DFT results

Task: estimate the PET-MAD-S 1.6 (machine-learned potential) result for Bi₂Ag₃Rb₂Fr (No. 166).
Answer: elastic constant C44 12.47 GPa, Poisson's ratio (Hill average) 0.275, longitudinal speed of sound in a polycrystal 2.151 km/s, transverse speed of sound in a polycrystal 1.198 km/s and elastic Debye temperature 119.1 K

Task: estimate the PET-MAD-S 1.6 (machine-learned potential) result for InZn₃Rh₄V₄ (No. 107).
Answer: volume 14.2 Å³ per atom

Task: estimate the HSEsol result for delafossite AgInO2 (R-3m) (+2.4% uniaxial strain along [1-100], other dimensions held) (remark: without LO-TO splitting).
Answer: highest zone-center phonon frequency 621 cm⁻¹
In the lab, unstrained AgInO2 (3-layer polytype, R-3m) shows a highest zone-centre phonon of 614 cm⁻¹ (powder, Raman).

Task: estimate the DFT-r2SCAN result for AlLuK₂O₄ (No. 10).
Answer: formation energy -2.70 eV per atom

Task: estimate the r2SCAN+D4 result for ZnCuAgSiTe₂Se₂ (No. 1).
Answer: formation energy -0.31 eV per atom

Q: What does PET-OMat-S (machine-learned potential) give for Heusler Fe₂TiGe?
A: The lowest optical phonon at the zone centre (negative if imaginary) is 233.9 cm⁻¹.

Task: estimate the AM05 result for Ca₂SF₂ (No. 164) (+4.5% shear strain between [0001] and [1-100]).
Answer: lowest optical phonon at the zone centre (negative if imaginary) 148.7 cm⁻¹

Q: What does DFT-PBEsol give for Tl5Cl2Br3 (C2/m)?
A: The mean electronic relative permittivity is 5.107 and the long-wavelength refractive index (mean over directions) is 2.260.

Q: What does HSEsol give for LiPd₂Pt (No. 123)?
A: The bulk modulus is 164 GPa.

Q: What does BLYP give for rutile VO2 (P42/mnm) (at 2.5 GPa)?
A: The volume is 10.1 Å³ per atom.
Experiment gives VO2 (P42/mnm) at ambient pressure a volume of 9.77 Å³/atom (diffraction).

Q: What does DFT-r2SCAN give for Ge₂C (No. 119)?
A: The density of states within about 0.4 eV of the Fermi level is 0.050 states/eV per atom.

Task: estimate the PET-OMat-S (machine-learned potential) result for ZnAgBa₄ (No. 123) (remark: without LO-TO splitting).
Answer: highest zone-center phonon frequency 92 cm⁻¹

Q: What does DFT (LDA) give for CsIBr₂ (cesium dibromoiodide) (No. 194)?
A: The static dielectric constant is 5.5.

Task: estimate the DFT-PBEsol result for W₃Ta (No. 10).
Answer: volume 16.1 Å³ per atom

Task: estimate the DFT-HSE06 result for SnHfGe₂O₈ (No. 8) (remark: without LO-TO splitting).
Answer: highest zone-center phonon frequency 818 cm⁻¹

Q: What does DFT-PBEsol give for RbAsH₂ (No. 44) (remark: without LO-TO splitting)?
A: The highest zone-center phonon frequency is 2047 cm⁻¹.